tetragonal GaInTe5 in I-4, tetragonal (temperature: 300) was studied in derived from AMSET without the carriers' screening of phonons (r²SCAN's bands fitted to HSE06's, with spin-orbit coupling), and from the phonons' Boltzmann equation (r²SCAN), where its peak n-type ZT at 600 K with the lattice thermal conductivity scaled from 300 K equals 1.04.
Within r²SCAN+U, trigonal W3TiO8 in P3m1, trigonal is found to have a computed bandgap energy of 0.96 eV.
Sc2TeSe2 in Immm was studied in r²SCAN+rVV10, where its V/N equals 26.6 Å³/atom.
Within HSE06, triclinic GaRbSi7Te12 in P1, triclinic is found to have a computed bandgap energy of 2.48 eV.
Within r2SCAN, rhombohedral Th4YN5 in R-3m, rhombohedral is found to have a shear elastic modulus of 94 GPa and a Young's modulus of 240 GPa.
Within Meep, on r²SCAN, CuGe3Si in P-3m1 (gap: HSE06, wavelength: 365, period: 100, width: 27, height: 150) is found to have a polarization extinction ratio (PER) of the wire grid at 365 nm of 45.4 dB and a wire-grid polarizer transmittance at 365 nm of 67 %.
Within PBEsol, Sc3HfN4 in Pm-3m is found to have a computed bandgap energy of 0.00 eV.
trigonal Mg12Ca7Li2P12S2 in P3m1, trigonal was studied in HSE06, where its computed bandgap energy equals 1.45 eV.
Within HSE06, monoclinic AlGaO3 is found to have a net magnetization of 0.00 Bohr magnetons per atom.
Mg3MoO6 in R3 was studied in HSE06, where its net magnetization equals 0.00 Bohr magnetons per atom.
Within r2SCAN, tetragonal NaN3 (sodium azide) in I4/mcm, tetragonal is found to have a bulk modulus of 35 GPa. Measurements on NaN3 (C2/m) find a bulk modulus of 17.56 GPa (equation of state).
Within r2SCAN, monoclinic Na3YBr6 (sodium yttrium bromide) in P2_1/c, monoclinic is found to have an electronic contribution to the dielectric constant from r2SCAN of 3.02.